According to HSE06, Ga2Al3P5 (Cm) has a crystallographic density D<sub>x</sub> of 3.053 g/cc, an average distance from each atom to its closest neighbor of 2.366 Å, a lattice parameter along the a axis of 12.82 Å, a b-axis lattice constant of 3.865 Å, a lattice constant c of 9.467 Å and an angle β between the conventional lattice vectors a and c of 119.5 degrees.
At the HSE06 level, PuIn<sub>3</sub> (No. 221) (remark: not the ground state; doubtful) shows a longitudinal wave velocity of the polycrystalline aggregate of 2.446 km/s, a S-wave velocity of the polycrystalline material of 0.939 km/s and a θ<sub>D</sub> from the mean sound velocity of 108.2 K.
At the rSCAN level, zirconium silicon sulfide (ZrSiS) (No. 129) (-3% (110) biaxial strain) shows a calculated bandgap energy of 0.00 eV. When unstrained ZrSiS (tetragonal layered, P4/nmm) is measured, the band gap is 0 eV (metallic, no gap).
At the HSE06 level, Hf<sub>4</sub>GaGeB<sub>2</sub> (No. 187) (fixed Hf<sub>4</sub>GaGeC<sub>2</sub> cell) shows a calculated bandgap energy of 0.00 eV.
At the PBEsol level, HfTi<sub>2</sub>Cr<sub>2</sub>N<sub>5</sub> (No. 160) (+0.8% (0001) biaxial strain) shows a magnetic moment of 0.48 μB per atom.
According to r2SCAN, Ba3IrO6 (C2/m) (-2.4% biaxial strain in the (010) plane) has an avg. in-plane stress (+ = tension) of -4.206 GPa.
According to r2SCAN, Cr<sub>3</sub>B<sub>4</sub> (No. 71) (at a pressure of 8 GPa) has a density of states within about 0.2 eV of the Fermi energy of 0.578 states/eV per atom.
According to HSE06, Ba2UMnS6 (Fm-3m) (+0.5% uniaxial strain along [110]) has a magnetic moment of 0.50 μB per atom.
At the HSE06+D3(BJ) level, C<sub>7</sub>H<sub>3</sub>F<sub>2</sub>N (No. 11) (at a pressure of 3 GPa) (remark: doubtful) shows a directional harmonic mean hole mass ⟨1/m<sub>h</sub>*⟩⁻¹ of 2.215 m0.
According to HSE06+D3, LiO2Br (P42/ncm) (+1.2% biaxial strain in the (001) plane) has a lattice parameter along the a axis of 4.896 Å, a lattice constant c of 9.621 Å, a crystallographic density D<sub>x</sub> of 3.423 g/cc, an average distance from each atom to its closest neighbor of 1.793 Å, a shortest Li nearest-neighbour distance of 1.982 Å and a longest Li–neighbour distance in the first coordination sphere of 1.982 Å.
At the r2SCAN level, BaK₂O₄Pt (I-4m2) (-1% biaxial strain in the (001) plane) shows a reflectivity R(λ = 589 nm) of 22.04 %, a refractive index at a wavelength of 589 nm of 1.339, an absorption index k at 589 nm of 1.183, a refractive index at a wavelength of 193 nm of 2.219 and an absorption index k at 193 nm of 0.901.
According to r2SCAN, TlSrF<sub>3</sub> (No. 221) has an onset of the high-absorption region (α ≥ 10/μm) of 5.162 eV, a reflectivity R(λ = 589 nm) of 6.386 %, a refractive index at a wavelength of 589 nm of 1.676, an absorption index k at 589 nm of 0.000, a refractive index at a wavelength of 193 nm of 1.902 and an absorption index k at 193 nm of 0.949.
At the r2SCAN level, Mn<sub>4</sub>P<sub>2</sub>O<sub>9</sub> (No. 62) shows a conduction-band effective mass of 0.50 m0.
At the r2SCAN level, RaO (F-43m) shows a volume per atom of 28.6 A^3/atom.
According to PBEsol, Ti<sub>4</sub>Pt<sub>5</sub>Pd (No. 123) has a c<sub>33</sub> of 354.7 GPa, a c<sub>44</sub> of 110.7 GPa, a Poisson's ratio (Hill) of 0.324, a longitudinal wave velocity of the polycrystalline aggregate of 4.889 km/s, a S-wave velocity of the polycrystalline material of 2.496 km/s and a θ<sub>D</sub> from the mean sound velocity of 338.2 K.
At the r2SCAN level, orthorhombic uranium iron sulfide UFeS₃ (Cmcm, #63) shows a density of states within about 0.2 eV of the Fermi energy of 0.556 states/eV per atom, a degree of spin polarisation around E<sub>F</sub> of 70.00 % and a largest single-site spin moment (m<sub>max</sub>) of 2.072 μB.
At the PBEsol level, CuZrF6 (P21/c) shows a magnetic moment of 0.05 μB per atom.
According to HSE06+BSE, MgMnTeO<sub>6</sub> (No. 149) (at a pressure of 8 GPa) (remark: not the ground state) has an electron–hole binding energy of the lowest direct excitonic state of 1.544 eV, a lowest bright exciton energy of 3.402 eV and an index of refraction n at a wavelength of 589 nm accounting for electron-hole attraction of 2.208.
According to r2SCAN, Rh<sub>3</sub>Ir<sub>5</sub> (No. 119) has a density of states within about 0.2 eV of the Fermi energy of 1.022 states/eV per atom.
According to GFN1-xTB (tight binding), TaWZr2S8 (P3m1) (remark: doubtful: it relaxed to a cell whose proportions differ from the given one's by over 8%) has a volume per atom of 19.1 A^3/atom.
According to r2SCAN, SnPb<sub>4</sub>Se<sub>5</sub> (No. 166) has a lattice parameter along the a axis of 4.347 Å, a lattice constant c of 53.26 Å, a crystallographic density D<sub>x</sub> of 7.674 g/cc, an average distance from each atom to its closest neighbor of 3.067 Å, a shortest Sn nearest-neighbour distance of 3.027 Å and a longest Sn–neighbour distance in the first coordination sphere of 3.027 Å.
According to PBEsol, BaMn<sub>2</sub>F<sub>6</sub> (No. 162) (fixed SrMn<sub>2</sub>F<sub>6</sub> cell) has a conduction-band effective mass of 0.52 m0.
According to r2SCAN, BGa<sub>3</sub>Al<sub>3</sub>Sb<sub>7</sub> (No. 160) has a volume per atom of 27.7 A^3/atom.
According to r2SCAN, SrPd<sub>4</sub>O<sub>8</sub> (No. 166) (remark: doubtful: the cells may be in different spin or electronic states, so their differences needn't come from the stated change) has a density of states within about 0.4 eV of the Fermi energy of 0.788 states/eV per atom.